Calculated properties

Within HISS, substitutional Ti on the Si site in chalcopyrite ZnSiP2 (1 out of 10) is found to have a theoretical largest gap near EF of 2.227 eV and a theoretical E_LUMO − E_HOMO of 2.227 eV. In experiments on ZnSiP2 (chalcopyrite, I-42d), the band gap is 2.1 eV (earlier experiments on single crystals). TiNiCuAl(110) surface (space group F-43m, no. 216) (slab thickness = 4.2 Å) was studied in r²SCAN+rVV10, where its E_vac − EF equals 4.53 eV. Substitutional Ga on the Al site in H6AlO4I (space group C2/c, no. 15) (1 out of 4) was studied in evGW@r²SCAN, where its theoretical largest gap near EF equals 7.702 eV and its theoretical E_LUMO − E_HOMO equals 7.702 eV. The (010) surface of Ag5Cu (space group Amm2) (5.6 Å film) was studied in PBEsol, where its E_vac − EF equals 4.37 eV. Ir5Pd(10-10) surface (space group P-3m1, no. 164) (slab thickness = 7.0 Å) was studied in r2SCAN, where its theoretical VBM–CBM gap equals 0.00 eV. Within DD-RSH-CAM, Co substituting for Sn in ilmenite-type ZnSnO3 (space group R-3) (1 in 8) is found to have a theoretical E_LUMO − E_HOMO of 4.594 eV, a total spin magnetic moment of the cell of 5 μ_B and a maximum site-projected spin moment of 3.646 μ_B. Hf2CSb(11-20) surface (space group P63/mmc, no. 194) (slab thickness = 5.1 Å) was studied in r²SCAN+SOC, where its D(E) averaged from about 0.2 eV below to about 0.2 eV above EF equals 0.451 states/eV per atom. The (010) surface of La3AuAg3 (space group Imm2) (9.4 Å film) was studied in PBEsol, where its D(E) averaged from about 0.2 eV below to about 0.2 eV above EF equals 1.102 states/eV per atom.